We ran DFT (LDA) on TiCrC2 (P4/mmm, tetragonal) (remark: not the ground state; doubtful) and found that its formation energy is -0.4 eV per atom.
We ran DFT (LDA) on ZrTi2VSi4 (Pmmm, orthorhombic) and found that its mean density of states in a window of roughly ±0.2 eV centred on EF is 0.593 states/eV per atom.
When Mo4SSeTe6 (P3m1, trigonal) is calculated with DFT-PBEsol (remark: doubtful: it includes the strain energy of another functional's geometry), the formation energy is -0.3 eV per atom.
We ran AM05 on TiNb3N2 (Imm2, orthorhombic) and found that its V/N is 13 Å3/atom.
We ran DFT-PBE on MnAgAl2 (P4/mmm, tetragonal) and found that its mean density of states in a window of roughly ±0.2 eV centred on EF is 0.456 states/eV per atom, its average vF is 4.290 10⁵ m/s, its spin polarisation near the Fermi level is -10.15 % and its highest spin moment of any atom is 2.094 μ_B.
We ran DFT-PBEsol on scandium antimonide (P6_3/mmc, hexagonal) and found that its V/N is 30 Å3/atom. Experiment gives ScSb (Fm-3m) a volume of 25.14 Å³/atom (diffraction).
We ran r²SCAN+D4 on alpha-antimony(III) oxide and found that its direction-averaged hole mass mh (harmonic mean) is 2.162 m₀.
We ran HSE06@PBE on lithium tetrafluoroborate (P-43m, cubic) and found that its calculated electronic band gap is 10.9 eV.
When PHF2 (P2_12_12_1, orthorhombic) is calculated with PET-MAD-S 1.6+D3(BJ) (machine-learned potential), the V/N is 13 Å3/atom.
When a sheet of WSe2 is calculated with DFT-r2SCAN, the ionisation energy is 5.3 eV.
When Si2GeSn (Pm, monoclinic) is calculated with GFN1-xTB (tight binding), the V/N is 24 Å3/atom.
We ran DFT-PBE on GaAlSb2 (P-4m2, tetragonal) ((001) biaxial strain, ε = -2%) (remark: without LO-TO splitting) and found that its highest phonon wavenumber at q = 0 (without LO–TO splitting) is 326 cm⁻¹.
When LuYNi2In (Amm2) (+1% biaxial strain in the (100) plane) is calculated with DFT-PBEsol, the first-shell Lu bond distance (max.) is 2.848 Å and the perpendicular strain ε⊥ along the (100) normal is -1.015 %.
We ran GFN1-xTB (tight binding) on Sn6Ge3Si (R3m, rhombohedral) (+1.6% biaxial strain in (0001), no Poisson relaxation) and found that its E_strain is 5.792 meV/atom and its avg. in-plane stress (+ = tension) is 1.858 GPa.
We ran r²SCAN+rVV10 on WReS6 (P4/m, tetragonal) and found that its formation energy is -0.3 eV per atom.
When ZnIn2TiN4 (P-6m2, hexagonal) is calculated with PET-OMat-S (machine-learned potential), the modulus of rigidity (Hill average) is 49.23 GPa, the aggregate Young's modulus Y (VRH) is 131.6 GPa, the elastic modulus C11 is 230.9 GPa, the elastic modulus C12 is 160.7 GPa, the elastic modulus C13 is 72.75 GPa and the elastic modulus C33 is 178.6 GPa.
We ran HSEsol on BaFe2HfO6 (P4/mmm, tetragonal) and found that its highest spin moment of any atom is 4.229 μ_B.
We ran B3LYP on rock-salt magnesium oxide and found that its calculated electronic band gap is 6.7 eV. Experiment gives MgO (Fm-3m) a band gap of 7.8 eV (rock-salt, approximate).
We ran GW (G0W0@PBE) on Li2HfMoO6 (R3, rhombohedral) ((0001) biaxial strain, ε = +1.6%) and found that its calculated smallest direct gap is 4.995 eV.
When TiMoN (R3m, rhombohedral) is calculated with SevenNet-0 (machine-learned potential), the formation energy is -1.0 eV per atom.
We ran PBE+SOC on Ti2SiGe (Pmmm, orthorhombic) ((001) biaxial strain, ε = +3%) and found that its calculated electronic band gap is 0.0 eV.
When CdMgGa4O8 (F-43m, cubic) ((001) biaxial strain, ε = +2%) is calculated with GFN1-xTB (tight binding), the V/N is 12 Å3/atom.
When Hg2STe (P3m1, trigonal) ((0001) biaxial strain, ε = -1%) is calculated with AM05, the E_strain is 1.409 meV/atom and the avg. in-plane stress (+ = tension) is -0.758 GPa.
We ran SevenNet-l3i5 (machine-learned potential) on LaCo2C2 (I4/mmm, tetragonal) and found that its compression modulus is 134 GPa.
We ran PET-OMat-S (machine-learned potential) on HfCrN2 (Pmm2, orthorhombic) and found that its lowest Γ-point phonon frequency excluding acoustic modes (imaginary reported as negative) is 195.4 cm⁻¹.
When Cd3SSe2 (Immm, orthorhombic) is calculated with DFT (LDA), the formation energy is -0.5 eV per atom.
When TiTaWAl9 (Fmm2, orthorhombic) is calculated with DFT-PBE, the mean density of states in a window of roughly ±0.4 eV centred on EF is 0.255 states/eV per atom.
When SnGeSi2O8 (Imm2, orthorhombic) ((010) biaxial strain, ε = -2%) is calculated with BLYP, the direction-averaged hole mass mh (harmonic mean) is 1.415 m₀.
When rock-salt InN (Fm-3m) is calculated with optB88-vdW (remark: doubtful), the mean density of states in a window of roughly ±0.2 eV centred on EF is 0.032 states/eV per atom.
When LaYAl2O6 (Imm2, orthorhombic) (uniaxial strain ε = -4.5% along [001]) is calculated with DFT-PBEsol, the V/N is 10 Å3/atom.
We ran DFT-PBE on HfWZr2Si4 (Pm, monoclinic) (fixed HfWTi2Si4 cell) and found that its mean density of states in a window of roughly ±0.2 eV centred on EF is 0.474 states/eV per atom.
When α-PtO2 (P-3m1) (+1.2% biaxial strain in the (0001) plane) is calculated with DFT (LDA) (remark: without LO-TO splitting), the highest phonon wavenumber at q = 0 (without LO–TO splitting) is 565 cm⁻¹. As measured, unstrained PtO2 (α, P-3m1) has a highest zone-centre phonon of 560 cm⁻¹ (Eg, highest of Raman-active modes only, Raman scattering).